First-principles data

With DFT-HSE06, we obtain for ScB₄P₅ in I4̄ a calculated density of 2.943 g/cm^3, a mean nearest-neighbour (NN) spacing of 2.035 Å, a lattice parameter a of 7.437 Å, a cell length c of 4.960 Å and a mean first-shell distance at the P site of 2.004 Å. With DFT (LDA), we obtain for HfSnO₄ in I4̄m2 (remark: doubtful: it includes the strain energy of another functional's geometry) a ΔHf of -2.96 eV per atom. Calculations on RbAlSbH in P6₃mc with revTPSS yield a ΔHf of -0.36 eV per atom. With DFT-PBEsol, we obtain for TiMo₃W₂PtCu in Pm a near-Fermi-level density of states (DOS, window half-width ≈ 0.2 eV) of 1.047 states/eV per atom. Calculations on MnCrSi₂ in P2₁ with PET-OMat-S (machine-learned potential) yield a mean atomic volume of 11.9 Å³/atom. Calculations on Ru2NiCu2Al5 in Cm with DFT-PBEsol yield a ΔHf of -0.36 eV per atom. With DD-RSH-CAM, we obtain for Li6UO6 in R-3m (+1% uniaxial strain along [1-100]) a calculated min. direct gap of 6.567 eV. Calculations on Ca₂LaInSi in I4mm (-1.5% (001) biaxial strain, out-of-plane dimension fixed) with DFT-PBEsol yield a near-Fermi-level density of states (DOS, window half-width ≈ 0.2 eV) of 0.993 states/eV per atom, an E_strained − E_unstrained of 4.034 meV per atom and an average in-plane stress (tensile positive) of -1.521 GPa. Calculations on Pb₃CdSe₄ in P4/mmm (+2% (100) biaxial strain, out-of-plane dimension fixed) with DFT-r2SCAN yield a calculated E_gap of 0.24 eV. With TASK, we obtain for Nb₂TiTa₂C₅ in R3m (at 4 gigapascals) a near-Fermi-level density of states (DOS, window half-width ≈ 0.2 eV) of 0.275 states/eV per atom. With DFT-r2SCAN, we obtain for PdCu in R3̄m a mean atomic volume of 13.4 Å³/atom. When PdCu (Pm-3m) is measured, the volume is 13.34 Å³/atom (diffraction). With DFT-HSE06, we obtain for Hg3Sn3Se4Te2 in C2/m a near-Fermi-level density of states (DOS, window half-width ≈ 0.4 eV) of 0.208 states/eV per atom. Calculations on CaLaAg in I4mm with SevenNet-l3i5 (machine-learned potential) yield a ΔHf of -0.21 eV per atom. Calculations on Y₃TiO in Pm3̄m (in the unit cell of Y₃ZrO) with r2SCAN+SOC yield a near-Fermi-level density of states (DOS, window half-width ≈ 0.2 eV) of 0.824 states/eV per atom, a largest local spin magnetic moment μ_spin of 1.395 Bohr magnetons and a maximum absolute local orbital moment of 0.025 Bohr magnetons. With DFT-PBEsol, we obtain for PtIr₃Ge₂ in P6̄m2 a ΔHf of -0.06 eV per atom. Calculations on La₈Sb₃As₂S₃ in C2/m with DFT-PBEsol yield a mean atomic volume of 29.1 Å³/atom. Calculations on MoP2 in C2/m (+2.4% uniaxial strain along [001]) with PET-OMat-S (machine-learned potential) yield an E_strained − E_unstrained of 7.021 meV per atom and a uniaxial stress (+ tensile, − compressive) of 6.291 GPa. With DFT-r2SCAN, we obtain for Ta₂Ag in Fmmm (in the unit cell of Ta₂Zn) a shear sound speed (polycrystalline) of 2.098 km s⁻¹ and a Debye temperature derived from elastic moduli of 274.2 K. Calculations on orthopyroxene magnesium metagermanate ((001) biaxial strain, ε = -1.5%) with PET-OMAD-S (machine-learned potential) yield a lowest optical phonon frequency at Γ (imaginary shown as negative) of 46.24 cm^-1. With r2SCAN+D3(BJ), we obtain for CTe2 in Cmce (at 3 GPa) a mean atomic volume of 26.7 Å³/atom. Calculations on Sr₃RuO₆ in C2/m ([100] axis strained by -1.5%, remaining dimensions unchanged) with DFT-r2SCAN yield a net magnetization of 0.20 μ_B/atom. With DFT-r2SCAN, we obtain for cubic V₄GaS₈ a lattice parameter a of 9.635 Å, a calculated density of 3.935 g/cm^3, a mean nearest-neighbour (NN) spacing of 2.269 Å, a shortest bond length from Ga to its first coordination sphere of 2.274 Å and a distance from Ga to its farthest first-shell neighbor of 2.274 Å. Measurements on it find a = 9.661 Å (300 K, X-ray powder diffraction). With DFT-r2SCAN, we obtain for Sc₂AlCo₃ in R3̄m a mean atomic volume of 14.0 Å³/atom. With SOGGA, we obtain for Ti₆C₃N in C2 a ΔHf of -1.04 eV per atom. With PBEsol+DMFT, we obtain for V₅Mn₆Si in Cmmm a max. long-lived d moment (PM state) of 0.383 Bohr magnetons, a largest equal-time local magnetic moment of any d shell of 2.050 Bohr magnetons and an effective mass enhancement of 1.503. Calculations on Y2ScGaO6 in R-3 (on the lattice of Y2ScAlO6) with GW (G₀W₀@HSE06) yield an energy at which optical absorption first reaches 10 per micrometre of 7.536 eV, a reflectivity R(λ = 589 nm) of 10.53 %, an optical constant n at 589 nm of 1.961, an extinction coefficient κ (λ = 589 nm) of 0.000, an optical constant n at 193 nm of 2.329 and an extinction coefficient κ (λ = 193 nm) of 0.000. With DFT-PBEsol, we obtain for ScAg₂O₄ in I4₁/a ([001] axis strained by +1.5%, remaining dimensions unchanged) (remark: doubtful: the average over energy may be far from the value at the Fermi level itself, and can even change the other way) a near-Fermi-level density of states (DOS, window half-width ≈ 0.4 eV) of 0.510 states/eV per atom. Calculations on lanthanum antimonide in P4/mmm with DFT-HSE06 (remark: doubtful: it relaxed to a cell whose proportions differ from the given one's by over 8%) yield a mean atomic volume of 30.1 Å³/atom. Experimentally, LaSb (Fm-3m) has a volume of 34.35 Å³/atom (diffraction). Calculations on TaNi2B4 in Immm (at 4.5 GPa) with DFT-HSE06 yield a near-Fermi-level density of states (DOS, window half-width ≈ 0.2 eV) of 0.251 states/eV per atom. With r2SCAN+D3(BJ), we obtain for Mo2VReS8 in Imm2 a mean atomic volume of 17.5 Å³/atom. With DFT (LDA), we obtain for RbTlAu₂I₄ in I222 (remark: doubtful: it includes the strain energy of another functional's geometry) a ΔHf of -0.68 eV per atom. Calculations on Mg4SSe3 in Amm2 with DFT-PBEsol yield a mean atomic volume of 25.2 Å³/atom.